Simulation summary

Formula, Space group, Case, lab value, Functional, Bulk modulus K [GPa]
orthorhombic Sc₂ZrO₅, Cmc2₁, -, -, MACE-MPA-0 (machine-learned potential), 152
rhombohedral GaB₃SbN₃, R3m, -, -, PET-OMat-S (machine-learned potential), 75
cubic perovskite yttrium orthoaluminate, -, -, YAlO3 (Pnma): bulk modulus = 204 GPa (room-temperature measured value quoted from Poirier), DFT-LDA, 231
cubic yttria, -, -, "bulk modulus = 147 GPa (C-type cubic bixbyite, powder, high-pressure XRD)", MACE-MPA-0 (machine-learned potential), 137
cubic MgZnSc₄O₈, F4̄3m, -, -, SevenNet-0 (machine-learned potential), 140
tetragonal AlSr₂VO₆, P4/mmm, -, -, PET-MAD-S 1.6 (machine-learned potential), 180
Ti4In2CO, P-3m1, -, -, MACE-MPA-0 (machine-learned potential), 137
Ca3SnSe4, Pmmm, -, -, GGA-PBEsol, 52
rhombohedral TiVC, R3m, -, -, GGA-PBE, 170
InAlO3, P63/mmc, on the lattice of InGaO3, -, GGA-PBE, 136
fcc gold, -, -, bulk modulus = 180 GPa (fcc), GGA-PBE, 140
Sr, Im-3m, -, Sr (Fm-3m): bulk modulus = 12.4 GPa (quoted experiment), GGA-PBEsol, 13